orthorhombic potassium oxide K$_{2}$O (space group Pnma, orthorhombic)
functional: HSE06+BSE
BSE refractive index at 589 nm: 1.978

monoclinic indium gallium sulfide InGaS$_{2}$ (space group P2$_{1}$/m, monoclinic), +0.8% (010) biaxial strain
functional: r2SCAN
volume per atom: 28.7 Å³ per atom

MgMoN2 (space group P63mc)
functional: HSE06
calculated E$_{g}$^dir: 2.097 eV
hole effective mass (harmonic mean over directions): 0.643 mₑ

hexagonal zirconium zinc tin carbide Zr$_{4}$ZnSnC$_{2}$ (space group P$\bar{6}$m2, hexagonal)
functional: r2SCAN+D3(BJ)+SOC
electronic density of states near the Fermi level (within about 0.2 eV): 0.526 states/eV per atom

MgZn2S3 (space group Imm2)
functional: PBEsol
volume per atom: 20.3 Å³ per atom

tetragonal SrCa$_{2}$Ga$_{3}$ intermetallic (space group P4/mmm, tetragonal)
functional: PBEsol
intraband plasma frequency ω$_{p}$ (isotropic average): 5.698 eV
Drude plasma frequency for light polarized in the basal plane: 5.831 eV
intraband plasma energy for polarisation parallel to the c axis: 5.423 eV
direction-averaged ρλ: 12.00 10⁻¹⁶ Ω m²
ρ$_{0λ}$ within the basal plane: 11.67 10⁻¹⁶ Ω m²
ρ$_{0}$ × λ (∥ c): 12.71 10⁻¹⁶ Ω m²

rhombohedral SrCu intermetallic (space group R$\bar{3}$m, rhombohedral), uniaxial strain ∥ [0001]: -1%
functional: SevenNet-l3i5 (machine-learned potential)
remark: without LO-TO splitting
highest Γ-point phonon frequency: 200 cm^-1

rock salt BaO (space group Fm$\bar{3}$m, cubic), +1% biaxial strain in (001), no Poisson relaxation
functional: HSE06
calculated E$_{g}$^dir: 3.275 eV
experiment: unstrained BaO (NaCl type, Fm-3m): smallest direct gap = 3.98 eV (single crystal, 2 K, direct gap at X point)

cubic CoMn intermetallic (space group Pm$\bar{3}$m, cubic)
functional: r2SCAN+SOC
electronic density of states near the Fermi level (within about 0.2 eV): 0.756 states/eV per atom
largest single-site spin moment (m$_{max}$): 3.093 μ_B
max. abs. orbital moment on a single atom: 0.022 μ_B

orthorhombic lutetium aluminum tantalum oxide LuAlTa$_{2}$O$_{8}$ (space group Imm2, orthorhombic)
functional: MS2
remark: doubtful: it includes the strain energy of another functional's geometry
ΔH$_{f}$: -2.99 eV atom⁻¹

TeO2 (space group C2), at 6 GPa
functional: PBEsol
remark: without LO-TO splitting
highest Γ-point phonon frequency: 705 cm^-1
experiment: TeO2 (P43212) at ambient pressure: highest zone-centre phonon = 786 cm⁻¹ (single crystal, 85 K, Raman scattering)

Z-phase TaCrN (space group P4/nmm)
functional: HISS
electronic density of states near the Fermi level (within about 0.2 eV): 0.272 states/eV per atom
G$_{Hill}$: 226.3 GPa
aggregate Young's modulus Y (VRH): 558.0 GPa
c$_{11}$: 745.1 GPa
c$_{12}$: 250.6 GPa
c$_{13}$: 154.3 GPa